DFT results

formula; space group; case; functional; remark; result; observed
Ga3AlP4; P3m1; +1% uniaxial strain along [0001]; GFN1-xTB (tight binding); -; "E_strained − E_unstrained 0.911 meV atom⁻¹; uniaxial stress (tension positive) 1.305 GPa"; -
YPb3; Pm-3m, No. 221; P = 10 GPa; r2SCAN+SOC; -; "average DOS within approximately ±0.2 eV of the Fermi level 0.517 states/eV per atom; Fermi velocity averaged over the Fermi surface 6.129 10⁵ m/s"; -
beta-tridymite SiO2; P63/mmc; -1.6% biaxial strain in the (10-10) plane; DFT (PBE); -; "E_strained − E_unstrained 6.423 meV atom⁻¹; avg. in-plane stress (+ = tension) -3.543 GPa"; -
ThRu2Sn2; I4/mmm; on the lattice of ThRu2Ge2; DFT (r2SCAN); -; "mean NN distance 2.624 angstrom; average of the 5 shortest interatomic distances from the Sn site 2.477 angstrom"; -
Co3NiSi8; Pm-3m, No. 221; uniaxial [110] strain of +2%, laterally clamped; DFT-LDA; -; average DOS within approximately ±0.4 eV of the Fermi level 0.307 states/eV per atom; -
ZrN; P-6m2, No. 187; -; PW91; doubtful; Fermi velocity averaged over the Fermi surface 3.079 10⁵ m/s; -
W4S7Te; P3m1, No. 156; -; PET-OMAD-S+D3(BJ) (machine-learned potential); -; softest optical mode frequency at q = 0 (negative if unstable) 21.20 cm^-1; -
Mo2S3Se; -; sheet, in the unit cell of Ge2S3Se; DFT (PBEsol); -; computed VBM–CBM gap 0.00 eV; -
GaAlBN3; P3m1, No. 156; -; MACE-MPA-0 (machine-learned potential); -; softest optical mode frequency at q = 0 (negative if unstable) 139.1 cm^-1; -
fcc Er; -; uniaxial [001] strain of +0.8%; DFT (PBEsol); -; "D_calc 9.146 g/cm^3; mean NN distance 3.489 angstrom; min. Er–1NN distance 3.489 angstrom; maximum first-shell bond length around erbium 3.509 angstrom; avg. transverse strain εT -0.303 %"; unstrained Er (hcp, P63/mmc): density = 9.07 g/cm³
HgZnSe2; P3m1, No. 156; applied [11-20]–[1-100] shear of +1.5%; DFT (PBEsol); without LO-TO splitting; top zone-centre optical mode 208 cm^-1; -
NaAg4As2; R-3m, No. 166; -; PBE+D3(BJ); -; computed VBM–CBM gap 0.00 eV; -
ScInSe2Te; R3m; -; PBE+D3(BJ); without LO-TO splitting; top zone-centre optical mode 250 cm^-1; -
BaSrHf2O6; P4/mmm; -2% uniaxial strain along [001]; DFT (PBEsol); -; volume per atom 13.9 Å3/atom; -
Fe6Co2PtNi3; Pm, No. 6; -; SevenNet-0 (machine-learned potential); -; ΔEf -0.06 eV per atom; -
KNbO3; Pm-3m; +1.5% biaxial strain in the (001) plane; PET-OMAD-S (machine-learned potential); -; volume per atom 13.0 Å3/atom; unstrained KNbO3 (P4mm): volume = 12.98 Å³/atom (diffraction)
RuGe2; Cmce; -2% biaxial strain in the (001) plane; BLYP; -; volume per atom 17.5 Å3/atom; -
WS3; Pm-3m, No. 221; under biaxial strain of +3% in the (001) plane; DFT (r2SCAN); -; "D_calc 4.364 g/cm^3; mean NN distance 2.355 angstrom; min. S–1NN distance 2.306 angstrom; maximum first-shell bond length around sulfur 2.403 angstrom; relative change in the (001) interplanar spacing -1.149 %"; -
Sc3Co2Si3; Cmcm, No. 63; P = 2.5 GPa; DFT (PBEsol); -; "maximum first-shell bond length around silicon 2.993 angstrom; volume change -1.739 %"; -
LaBiScAlO6; P4/n, No. 85; -; DFT (PBEsol); -; ΔEf -2.89 eV per atom; -
SnNCl; P3m1, No. 156; uniaxial [1-100] strain of -3%, laterally clamped; GLLB-SC; -; computed VBM–CBM gap 2.58 eV; -
Pb2SSe; C2/m, No. 12; under biaxial strain of +1% in the (001) plane; DFT (r2SCAN); -; volume per atom 28.4 Å3/atom; -
VTiSi2; P2_1/m, No. 11; -; DFT (PBE); -; computed VBM–CBM gap 0.00 eV; -
In2B3As5; Imm2, No. 44; -; PET-OMAD-S (machine-learned potential); -; "modulus of rigidity (Hill average) 50.51 GPa; aggregate Young's modulus Y (VRH) 127.4 GPa; Poisson's ratio from the Hill-averaged bulk and shear moduli 0.261; Vickers hardness predicted by an empirical model 7.626 GPa; longitudinal acoustic velocity (polycrystalline average) 5.216 km s⁻¹; isotropic aggregate VS 2.967 km s⁻¹"; -